First-principles data

BeMg3S2Se2 (R3m) by PET-OMAD-S (machine-learned potential) => mean atomic volume 22 Å3/atom
cubic FeBaO3 (Pm-3m, No. 221), (001) biaxial strain, ε = -0.75% by PBEsol => total magnetic moment per atom 0.7 μB per atom [experimental value: unstrained FeBaO3 (cubic perovskite, Pm-3m): saturation moment per atom 0.7 μB (powder, in a saturating field, magnetisation)]
trigonal Pt2HfS2Se4 (P3m1, No. 156) by r²SCAN+D3(BJ) => E_form -0.9 eV per atom
CsInS2 (I-4m2) by PBEsol => minimum optical phonon frequency ω_min at the Γ point (imaginary modes negative) 58.69 cm⁻¹, ⟨ε∞⟩ 5.169, lattice thermal conductivity at 300 K, averaged over x, y and z 2.196 W/(m K), κL perpendicular to c at 300 K 2.595 W/(m K), κL,c(300 K) 1.399 W/(m K), Tr(κL)/3 at 300 K with zero isotopic mass variance 2.203 W/(m K)
C-type lutetium disilicate, (100) biaxial strain, ε = +3% by r2SCAN => minimum optical phonon frequency ω_min at the Γ point (imaginary modes negative) 92.12 cm⁻¹, ⟨ε∞⟩ 3.082, long-wavelength refractive index n∞ averaged over polarisation directions 1.756 [experimental value: Lu2Si2O7 (C2/m): refractive index 1.74 (Ce-doped)]
rhombohedral CoLu2MgO6 (R-3, No. 148) by SevenNet-l3i5 (machine-learned potential) => minimum optical phonon frequency ω_min at the Γ point (imaginary modes negative) 81.16 cm⁻¹
D03 triiron silicide, uniaxially strained by -2.4% along [001] by LDA+SOC => calculated electronic band gap 0.0 eV [experimental value: unstrained Fe3Si (Fm-3m): band gap 0 eV (metallic, no gap)]
ScInN2 (P-3m1) by AK13 => directional harmonic mean hole mass ⟨1/mh*⟩⁻¹ 0.486 mₑ
orthorhombic SrHfO3 (strontium hafnium oxide) (Imma, No. 74) by GW (G0W0 from r²SCAN) => calculated electronic band gap 5.9 eV [experimental value: SrHfO3 (cubic perovskite, Pm-3m): band gap 6.1 eV]
PbAtI (Cm) by BEEF-vdW => ΔE_mix vs. P63mc PbAt2 and P63mc PbI2 0.165 meV per atom
orthorhombic ScYN2 (Pmmn, No. 59) by N12 => minimum optical phonon frequency ω_min at the Γ point (imaginary modes negative) 105.9 cm⁻¹
NbSi2 (Cmcm), +1.2% biaxial strain in the (001) plane by HSE06 => DOS near EF (about ±0.2 eV) 0.311 states/eV per atom, strain energy Es 4.172 meV per atom, mean biaxial stress (tension positive) 3.435 GPa
B2 RuZr by HISS => DOS near EF (about ±0.4 eV) 0.165 states/eV per atom, highest Γ-point phonon frequency of the simulation cell 242.5 cm⁻¹
tetragonal Ga4InAgTe4Se4 (P-42m, No. 111) by SevenNet-0 (machine-learned potential) => shear modulus (VRH average) 11.24 GPa, Young's modulus (Voigt–Reuss–Hill average) 29.78 GPa, elastic stiffness constant C11 41.53 GPa, elastic stiffness constant C12 31.39 GPa, elastic stiffness constant C13 20.02 GPa, elastic stiffness constant C33 34.18 GPa
monoclinic PdCaO3 (C2/m, No. 12) by PBEsol => E_form -1.5 eV per atom
orthorhombic RbTaO3 (rubidium tantalate) (Cmmm, No. 65) by PBEsol => mean atomic volume 14 Å3/atom [experimental value: RbTaO3 (C2/m): volume 16.53 Å³/atom (diffraction)]